Calculated properties

SiSe₂ (space group P3₂21, #154) by PET-OMAD-S (machine-learned potential) → volume 24.7 A^3/atom; vs observed: SiSe2 (Ibam): volume = 28.28 Å³/atom (diffraction)
ordered ZnS₀.₅Se₀.₅ (space group P4̄m2, #115), (001) biaxial strain, ε = +3% by PET-OMAD-S (machine-learned potential) → volume 21.2 A^3/atom